At the PBE level, a neutral N vacancy in Ge3N4 [I-43d] (28-atom cell) shows a mean outward shift of the defect site's first shell of neighbours of -0.089 Å and a largest shift of a host atom of 0.135 Å.
At the PET-OMAD-S (machine-learned potential) level, neutral N in an interstitial position (N_i) in Bi3Se4 [No. 166] (Bi-rich limit, 28-atom supercell) (remark: doubtful: it includes the strain energy of another functional's geometry) shows a formation energy of 1.90 eV.
According to MACE-MPA-0+D3(BJ) (machine-learned potential), 1T-hafnium disulfide [No. 164] has a volume of 21.6 Å³/atom.
At the PET-MAD-S 1.6 (machine-learned potential) level, LaPtInSi2 [No. 25] shows a formation energy of -0.69 eV/atom.
According to PBEsol, sodium chromate [No. 63] has a mean electronic relative permittivity of 2.893 and a long-wavelength refractive index (mean over directions) of 1.701. In experiments on it, the refractive index is 1.765 (powder, at 589 nm, least principal value, grain immersion in white light).
According to PBEsol, an AuAg3(11-20) slab [No. 166] (8.6 Å slab) has a work function of 4.50 eV.
At the PET-OMAD-S (machine-learned potential) level, potassium [No. 229] shows an elastic constant C11 of 1.21 GPa, an elastic constant C12 of 6.14 GPa and an elastic constant C44 of 3.10 GPa. Experimentally, K (Im-3m) has a C11 of 3.715 GPa (single crystal), a C12 of 3.14 GPa (A2, single crystal, 298 K, adiabatic) and a C44 of 1.88 GPa (single crystal, 298 K, adiabatic).
According to LDA, ordered Sn0.25Ge0.75Se0.5S0.5 [No. 6] has a theoretical band gap of 0.00 eV.
At the LDA level, a sheet of Hf2ZrS6 [No. 12] (2 layers thick) shows an ionization energy of 6.49 eV.
At the WC level, neutral O in an interstitial position (O_i) in FeAl6 [No. 63] (Al-rich limit, 28-atom supercell) (remark: doubtful: it includes the strain energy of another functional's geometry) shows a formation energy of -2.26 eV.
According to HSE06, a sheet of CrAsS4 (remark: not the ground state) has a largest spin moment on one atom of 3.006 μB.
According to PBE, an AgAlSSe(010) slab [No. 9] (4.1 Å slab) has a theoretical band gap of 2.73 eV.